DFT results

According to TM, ordered Zr0.5Ti0.5GeO4 [I-4] (biaxially strained by -1.2% in the (001) plane) has a computed band gap of 2.97 eV.
According to HSE06, Nb3Si2Sn2V [P-6m2] has a computed band gap of 0.00 eV.
At the GGA-PBEsol level, AuIn8 [I4/mmm] shows a computed band gap of 0.00 eV.
At the v2-sregTM level, VHfTaS6 [R3] shows a computed band gap of 0.00 eV.
According to HSE06, PbSn2Te3 [P-3m1] has a computed band gap of 0.52 eV.
At the r²SCANh level, N2TeZr2 [Immm] shows a computed band gap of 1.18 eV.
At the HSE06 level, Hf3O18Si3Y4 [Cm] shows a computed band gap of 5.49 eV.
At the HSE06 level, CoNi5 [P4/mmm] (biaxially strained by +1% in the (001) plane) shows a computed band gap of 0.00 eV.
According to PBEsol+U, BiFeNbO6Sr [R3] (-2.25% biaxial strain parallel to (0001), zero out-of-plane strain) has a computed band gap of 1.82 eV.
At the HSE06 level, Cu4O9P2 [Pnma] (in the unit cell of Ni4P2O9) shows a computed band gap of 3.37 eV.
At the TM level, As2Be4KP [C2/m] shows a computed band gap of 0.00 eV.
According to r²SCAN+D3(BJ), TaW3Se8 [P-6m2] (+2% uniaxial strain along [11-20]) has a computed band gap of 0.00 eV.
At the HSE06 level, Ga2InLu2N5 [I4mm] shows a computed band gap of 1.53 eV.
At the HSEsol level, TiSnPt2S8 [C2/m] shows a computed band gap of 1.13 eV.
At the HSE06 level, Mn7N2Pd [P4/mmm] (remark: not the ground state; doubtful) shows a computed band gap of 0.00 eV.
When MgGeN2 (Pna21) is measured, the band gap is 4.28 eV (film, optical transmittance). According to GW (G0W0 from HSE06), MgGeN2 [Cm] has a computed band gap of 3.43 eV.